{"formula": "SnPbPBr", "sg": "P2/m, no. 10", "xc": "PBE", "volume [Å³ per atom]": 29.1}
{"formula": "Sr4Zr2SnPbO12", "sg": "P4/m, no. 83", "xc": "SevenNet-0 (machine-learned potential)", "volume [Å³ per atom]": 14.5}
{"formula": "SnGe2O6", "sg": "C2, no. 5", "xc": "SevenNet-l3i5 (machine-learned potential)", "volume [Å³ per atom]": 15.6}
{"formula": "L10 NiFe", "xc": "MACE-MPA-0 (machine-learned potential)", "volume [Å³ per atom]": 11.4, "measured": "volume 11.49 Å³/atom (diffraction)"}
{"formula": "FeNi2Pt", "sg": "P4/mmm, no. 123", "xc": "PET-OMat-S (machine-learned potential)", "volume [Å³ per atom]": 12.4}
{"formula": "NaLiH2", "sg": "P4/mmm, no. 123", "xc": "PBE", "volume [Å³ per atom]": 11.4}
{"formula": "AlIn3Ga4Sb8", "sg": "Cm, no. 8", "xc": "PBEsol", "volume [Å³ per atom]": 30.9}
{"formula": "Sn5PbCd2Se2Te6", "sg": "Fmmm, no. 69", "xc": "PBEsol", "volume [Å³ per atom]": 28.9}
{"formula": "Cd2SSe", "sg": "R-3m, no. 166", "xc": "PBE", "volume [Å³ per atom]": 22.2}
{"formula": "FeCu4Al5", "sg": "C2/m, no. 12", "xc": "PBEsol", "volume [Å³ per atom]": 13.4}
{"formula": "MnNbP2", "sg": "P-3m1, no. 164", "xc": "SevenNet-0 (machine-learned potential)", "volume [Å³ per atom]": 14.9}
{"formula": "zinc-blende AlSb", "xc": "PBEsol", "volume [Å³ per atom]": 29.3, "measured": "volume 28.86 Å³/atom (diffraction)"}
{"formula": "MnBi", "sg": "P63/mmc", "xc": "LDA", "volume [Å³ per atom]": 20.7}
{"formula": "Ag2SbPS6", "sg": "Cm, no. 8", "xc": "PBE+D3(BJ)", "volume [Å³ per atom]": 21.4}
{"formula": "Ga2AlAs2Sb", "sg": "P3m1, no. 156", "xc": "PET-OMat-S (machine-learned potential)", "volume [Å³ per atom]": 25.7}
{"formula": "BaSrHf2O6", "sg": "I-42m", "xc": "PBEsol", "volume [Å³ per atom]": 13.9}